First-principles data

HSE06 predicts that KTaO3 [Pm-3m] (+2% biaxial strain in the (110) plane, other dimensions held) has a CBM effective mass of 0.41 mₑ. Experiment gives KTaO3 (Pm-3m) an electron mass of 0.5 m_e (density-of-states, degenerate n-type, Schottky barrier tunnelling).

BLYP predicts that PdUAs2 [No. 129] has a net spin moment of 0.0 Bohr magnetons per atom.

LDA gives AlCu2Ca [No. 166] a mean atomic volume of 18 Å3/atom.

EAM (force field) gives CuCoTi4 [No. 123] (+1% isotropic strain within the (110) plane) (remark: doubtful: it relaxed to a cell whose proportions differ from the given one's by over 8%) a mean atomic volume of 16 Å3/atom.

r²SCAN+rVV10 predicts that Hf2S2SeTe [No. 8] (Cm-ordered, unlike-pair fraction 50%) (remark: doubtful: the gap is so narrow that the bands may be inverted) has a CBM effective mass of 0.93 mₑ.

PBEsol gives Heusler Co2FeGe [No. 225] (-3% isotropic strain within the (110) plane) an average v_F of 2.327 10⁵ m/s, a spin polarization near E_F of -64.33 %, a largest on-site spin moment of 2.715 Bohr magnetons, a strain energy E_s of 26.24 meV/atom and a mean in-plane stress σ_∥ (positive = tensile) of -12.69 GPa.

LDA gives Ga2As2Se3Te3 [No. 10] (at the lattice parameters of Ga2Sb2Se3Te3) a density of states N(E) averaged over approximately E_F ± 0.2 eV of 0.406 states/eV per atom.

PBEsol gives M'-yttrium tantalate a theoretical min. direct gap of 4.447 eV. Experimentally, YTaO4 (C2/c) has a band gap of 5.0 eV (transmittance).

r2SCAN gives Al2W2O7 [C2/m] a density of 7.285 g/cm3, a ⟨d_NN⟩ of 1.788 angstrom, an a-axis lattice constant of 7.009 angstrom and a β (conventional cell) of 103.6 °.

rSCAN gives GaMnGe [No. 129] (+3.6% biaxial strain in (001), no Poisson relaxation) a density of states N(E) averaged over approximately E_F ± 0.2 eV of 0.531 states/eV per atom, a spin polarization near E_F of -29.26 % and a largest on-site spin moment of 3.246 Bohr magnetons. In experiments on unstrained GaMnGe (Cu2Sb type, P4/nmm), the ordered moment is 1.66 μB (for Mn, M(I) site).

vdW-DF-cx predicts that alpha-Fe2O3 [R-3c] (at 5 GPa) (remark: doubtful: the result may owe much to the strain of another method's geometry) has a density of states N(E) averaged over approximately E_F ± 0.2 eV of 0.834 states/eV per atom, a spin polarization near E_F of -99.36 % and a largest on-site spin moment of 0.948 Bohr magnetons. As measured, Fe2O3 (hematite, R-3c) at ambient pressure has an ordered moment of 4.9 μB (for Fe, bulk).

SevenNet-0 (machine-learned potential) predicts that CuRu2Co [No. 123] has a K_0 of 189 GPa.

SG4 gives Ru2BaSb2 [No. 139] a density of states N(E) averaged over approximately E_F ± 0.2 eV of 0.399 states/eV per atom.

PET-OMat-S (machine-learned potential) gives Zn2AuYGe [No. 107] a Voigt–Reuss–Hill shear modulus of 37.76 GPa, a Young's modulus (Voigt–Reuss–Hill average) of 98.68 GPa, an elastic constant C11 of 125.0 GPa, an elastic constant C12 of 64.25 GPa, an elastic constant C13 of 59.48 GPa and an elastic constant C33 of 150.8 GPa.

PET-OMat-S (machine-learned potential) gives Al6Rh2CuCo2Ru [No. 25] a lowest Γ-point phonon frequency excluding acoustic modes (imaginary reported as negative) of 124.9 cm-1.

HLE17 predicts that CrSeBr [C2/m] (on the lattice of CrTeBr) has a largest on-site spin moment of 3.673 Bohr magnetons.

SevenNet-0+D3(BJ) (machine-learned potential) predicts that BiCdO2F [No. 11] (remark: without LO-TO splitting) has a maximum zone-center phonon frequency (no LO-TO splitting) of 551 cm-1.

PBEsol predicts that Li3POSe3 [No. 8] has an E_form of -1.1 eV/atom.

r2SCAN gives Al5NbTi6 [No. 65] a theoretical E_g of 0.0 eV.

r2SCAN predicts that Zn2Pb3S3Se2 [R-3m] has a mean atomic volume of 23 Å3/atom.

PET-OMAD-S (machine-learned potential) gives Ba3SSe2 [No. 71] a Voigt–Reuss–Hill shear modulus of 21.50 GPa, a Young's modulus (Voigt–Reuss–Hill average) of 54.62 GPa, a Poisson's ratio (Voigt–Reuss–Hill average) of 0.270, a longitudinal wave velocity of the polycrystalline aggregate of 3.741 km/s, a transverse elastic wave velocity in the polycrystal of 2.100 km/s and a Debye temperature from elastic constants of 214.4 K.

PBEsol predicts that Sn5MgSe6 [No. 12] has a mean atomic volume of 26 Å3/atom.

r²SCAN+rVV10 predicts that CrBiO3 [Pm-3m] (remark: not the ground state) has a density of states N(E) averaged over approximately E_F ± 0.2 eV of 0.068 states/eV per atom, a spin polarization near E_F of 82.41 % and a largest on-site spin moment of 2.434 Bohr magnetons. Experimentally, CrBiO3 (C2/c) has an ordered moment of 2.55 μB (for Cr, by neutron diffraction).

r2SCAN predicts that Pd5Pt2 [No. 12] (-2% isotropic strain within the (001) plane) has a mean atomic volume of 15 Å3/atom.